Calculated properties

## Ag1 Ga3 La2 Pd2 Pt2 in I212121
hybrid DFT (HSE06) results
computed energy band gap: 0.0 eV

## HfTi5C3 in C2/m, neutral Hf vacancy, 36-atom cell
DFT-PBEsol results
near-Fermi-level density of states (DOS, window half-width ≈ 0.4 eV): 0.754 states/eV per atom

## ordered Mg0.5Zn1.5SiO4 in Imm2, Vac_O^{×} (next to 1 Si and 3 Zn), 28-atom host supercell, chemical potentials taken from the elemental phases
hybrid DFT (HSE06) results
remark: doubtful: it includes the strain energy of another functional's geometry
E_f: 4.7 eV

## Ba2 O6 Ru1 Ta1 in P4/mmm, P_O (next to 2 Ta), 1 out of 24
hybrid DFT (HSE06) results
near-Fermi-level density of states (DOS, window half-width ≈ 0.4 eV): 0.083 states/eV per atom
spin polarisation of the electronic states near the Fermi level: -92.63 %
total spin moment per cell: 5 μ_B
largest on-site spin moment: 0.833 μ_B

## Co5 Ta1 Ti4 in P4/mmm
BEEF-vdW results
remark: doubtful: it includes the strain energy of another functional's geometry
formation energy: -0.3 eV/atom

## Ti3Pt2NiGe3 in P3m1, (11-20) surface, 6.2 Å film
hybrid DFT (HSE06) results
computed energy band gap: 0.0 eV

## Ba2 Se4 Ti1, slab model of the (100) surface, with a thickness of about 7 Å, orientation given in the ordered crystal's own axes
PBEsol+DMFT results
maximum long-time d-shell magnetic moment in the paramagnetic phase: 0.057 μ_B
maximum instantaneous local moment of a d shell: 1.501 μ_B

## Cu7Zn2, (10-10) film, about 12 Å thick, with Ag for the outermost Cu
HISS results
computed energy band gap: 0.0 eV

## double perovskite Ba2CdTeO6, Vac_Ba^{×}, 30-atom host supercell, chemical potentials taken from the elemental phases
DFT (r2SCAN) results
E_f: 10.2 eV

## SrPtZn in P-6m2, (11-20) surface, 6.5 Å film
HSE12s+SOC results
remark: doubtful: it includes the strain energy of another functional's geometry
surface energy γ: 0.9 J/m²

## Sc2Ru3Al in Cmmm
vdW-DF3-opt2 results
computed energy band gap: 0.0 eV

## (100) ordered Cd0.5Zn0.5S0.5Se0.5 surface in Pmn21, film thickness 14.2 Å
HISS results
computed Eg^dir: 3.043 eV
measured: Cd0.5Zn0.5S0.5Se0.5 (wurtzite, P63mc): band gap = 2.43 eV (film, 300 K, optical transmission)

## Ag1 Rh2 Se4 in I41/amd, Rh_i^{×}, 28-atom host supercell, chemical potentials taken from the elemental phases
hybrid DFT (HSE06) results
remark: doubtful: it includes the strain energy of another functional's geometry
E_f: 0.6 eV

## Co1 Mo1 Nb1 Ti1 in Imm2
hybrid DFT (HSE06) results
remark: doubtful: it includes the strain energy of another functional's geometry
formation energy: 0.1 eV/atom

## MgPb3S2Se2 in R3m, (11-20) surface, 8.2 Å film
DFT (r2SCAN) results
EA: 3.2 eV

## Bi1 Br1 Ca4 Te2 in Cccm
r2SCAN+D4 results
remark: doubtful: it includes the strain energy of another functional's geometry
formation energy: -1.7 eV/atom